First-principles data

Formula & Symmetry & System & Method & Remark & Result & measured \\
\hline
SiGe & P$\bar{3}$m1, no. 164 & uniaxial strain ε = +3.6% along [0001] & DFT (PBEsol) & - & single-crystal elastic constant C44 41.01 GPa; energy relative to the unstrained structure 14.50 meV/atom; tension-positive uniaxial stress 5.919 GPa; VRH Poisson's ratio 0.209; longitudinal sound speed in the polycrystalline material 6.030 km/s; isotropic aggregate V$_S$ 3.659 km/s & - \\
full-Heusler SnPd$_2$Lu & - & - & PET-OMAD-S (machine-learned potential) & - & longitudinal sound speed in the polycrystalline material 3.739 km/s; isotropic aggregate V$_S$ 1.640 km/s; Θ$_D$ (elastic) 209.8 K & Debye temperature 246 K (cubic L21 Heusler, ceramic, calorimetric, relaxation calorimetry) \\
lithium hydride & Fm$\bar{3}$m, no. 225 & - & hybrid DFT (HSE06) & - & computed energy band gap 4.03 eV & - \\
MgCdZnS3 & P3m1 & - & DFT (PBEsol) & without LO-TO splitting & highest-frequency Γ mode without LO–TO splitting 367 cm-1 & - \\
cubic tantalum monocarbide & - & - & DFT (PBE) & without LO-TO splitting & highest-frequency Γ mode without LO–TO splitting 548 cm-1 & - \\
ZnMgSe$_2$ & R$\bar{3}$m, no. 166 & - & DFT (PBE) & - & m$_e$* 0.21 m0 & - \\
TaHfC$_2$ & P4/nmm, no. 129 & - & PET-OMAD-S (machine-learned potential) & - & average volume per atom 11.5 Å3/atom & - \\
WMo3N4 & P-6m2 & - & DFT (r2SCAN) & without LO-TO splitting & highest-frequency Γ mode without LO–TO splitting 630 cm-1 & - \\
YKO$_2$ & R$\bar{3}$m, no. 166 & - & TPSS & - & average volume per atom 16.3 Å3/atom & - \\
B2 MgAu & Pm-3m & - & optB88-vdW & - & ΔH$_f$ -0.64 eV/atom & - \\
rock-salt lanthanum monoantimonide & - & under biaxial strain of -3% in the (001) plane & DFT (r2SCAN) & - & energy relative to the unstrained structure 32.04 meV/atom; half-trace of the in-plane stress tensor (compression negative) -5.231 GPa & - \\
AlScN$_2$ & R3m, no. 160 & - & PET-OMAD-S (machine-learned potential) & - & single-crystal elastic constant C44 41.86 GPa; VRH Poisson's ratio 0.327; longitudinal sound speed in the polycrystalline material 8.585 km/s; isotropic aggregate V$_S$ 4.351 km/s; Θ$_D$ (elastic) 628.5 K & - \\